Computed values

crystal	symmetry	system	experiment	theory	remark	volume [Å³/atom]
Ti8Mo4CN3	P-3m1, #164	-	-	DFT (r2SCAN)	-	13.2
CoZnO2	P3m1	-	-	DFT (LDA)	not the ground state	11.0
hexagonal gallium nitride	-	+0.5% uniaxial strain along [11-20]	unstrained GaN (P63mc): volume 11.52 Å³/atom (diffraction)	GFN1-xTB (tight binding)	-	13.0
Li2CuBi	Fm-3m, #225	-	-	WC	-	16.7
MgGeAs2	R-3m	-	-	PET-OMat-S (machine-learned potential)	-	20.5
orthorhombic niobium oxyphosphate	-	-	volume 14.25 Å³/atom (diffraction)	MACE-MPA-0+D3(BJ) (machine-learned potential)	-	15.1
MgCu2	P6/mmm	-	MgCu2 (Fd-3m): volume 14.42 Å³/atom (diffraction)	DFT (PBE)	-	14.5
InAlO3	R3c, #161	+1% biaxial strain in the (0001) plane	-	DFT (LDA)	-	10.1
Cu3Au-type Ni3Mn	-	-	volume 11.60 Å³/atom (diffraction)	DFT (r2SCAN)	-	11.2
In3Ga5Te3Se5	P3m1	-	-	r2SCAN+D3(BJ)	-	28.4
manganese(II) chloride (MnCl2)	C2/m, #12	-3.6% biaxial strain in the (001) plane	-	rVV10	-	21.7
SnGeTe2	R-3m	-1% uniaxial strain along [11-20]	-	DFT (PBEsol)	-	28.2
Pt5AlP	P4/mmm, #123	-	-	DFT (PBE)	-	15.3
GeSi2O6	C222, #21	+1% biaxial strain in the (001) plane	-	PET-OMat-S (machine-learned potential)	-	15.0
WTi3Si4	Pm, #6	-	-	DFT (PBEsol)	-	14.3
LiAsSe2	Cc	-	volume 21.74 Å³/atom (100 K, diffraction)	DFT (PBE)	-	22.6
CaSrSn2O6	P4/mmm, #123	at 3 GPa	-	MACE-MPA-0 (machine-learned potential)	-	13.4
calcite-type gallium borate	-	-	volume 8.53 Å³/atom (100 K, diffraction)	MACE-MPA-0 (machine-learned potential)	-	9.0
CsCu2Cl3	Cmcm, #63	+1.5% biaxial strain in the (001) plane	unstrained CsCu2Cl3 (Cmcm): volume 26.35 Å³/atom (diffraction)	DFT (PBEsol)	-	26.0
MnZn	Pm-3m, #221	-	volume 14.47 Å³/atom (diffraction)	DFT (PBEsol)	-	12.7
MgCoCr4O8	F-43m, #216	-	-	PBE+U	-	10.9
Co3AlF12	Im-3m	-	-	PBE+U	-	13.6
magnesium sulfide (MgS)	P63mc, #186	-	MgS (Fm-3m): volume 17.61 Å³/atom (diffraction)	DFT (PBEsol)	-	22.5
Zr4TiO10	Immm	-	-	rigid-ion Morse (force field)	-	10.8